Simulation summary

PBE with independent particles and HSE06's gap, at 589 nm run on KTe (P63/mmc), gap: HSE06, wavelength: 589, thickness: 500 finished: n at 589 nm = 2.49, birefringence (λ = 589 nm) = 1.277
r²SCAN with independent particles and HSE06's gap, at 589 nm run on zircon-type ScVO4 (I41/amd, no. 141) finished: n at 589 nm = 2.22
r²SCAN with independent particles and HSE06's gap, at 589 nm run on Ge1 O4 Th1 (I41/amd, no. 141) finished: n at 589 nm = 1.89; vs lab value: refractive index 1.954 (at 589 nm, along c, polarizing microscope)
r²SCAN with independent particles and r²SCAN's gap, at 589 nm run on Al1 Ge1 Se1 (R-3m, no. 166), gap: own, wavelength: 589, thickness: 500 finished: n at 589 nm = 3.25, birefringence (λ = 589 nm) = 0.213
r²SCAN with independent particles and r²SCAN's gap, at 589 nm run on Mg1 Ni1 O3 (R-3, no. 148), gap: own, wavelength: 589, thickness: 500 finished: n at 589 nm = 3.38, birefringence (λ = 589 nm) = 0.121
r²SCAN with independent particles and HSE06's gap, at 589 nm run on Ac1 O3 Sc1 (Imma, no. 74) finished: n at 589 nm = 2.08
r²SCAN+rVV10 with independent particles and HSE06's gap, at 589 nm run on Cl6 In2 Te1 (Fm-3m, no. 225), gap: HSE06, wavelength: 589, thickness: 500 finished: n at 589 nm = 2.42, birefringence (λ = 589 nm) = 0.000
r²SCAN with independent particles and LDA's gap, at 589 nm run on Ba2ZnH6 (Fm-3m), gap: own, wavelength: 589, thickness: 500 finished: n at 589 nm = 2.72, birefringence (λ = 589 nm) = 0.000
r²SCAN with independent particles and HSE06's gap, at 589 nm run on Ag1 Ba1 P1 (P63/mmc, no. 194), gap: HSE06, wavelength: 589, thickness: 500 finished: n at 589 nm = 4.15, birefringence (λ = 589 nm) = 1.039
r²SCAN with independent particles and HSE06's gap, at 589 nm run on zircon-type ScPO4 (I41/amd, no. 141) finished: n at 589 nm = 1.83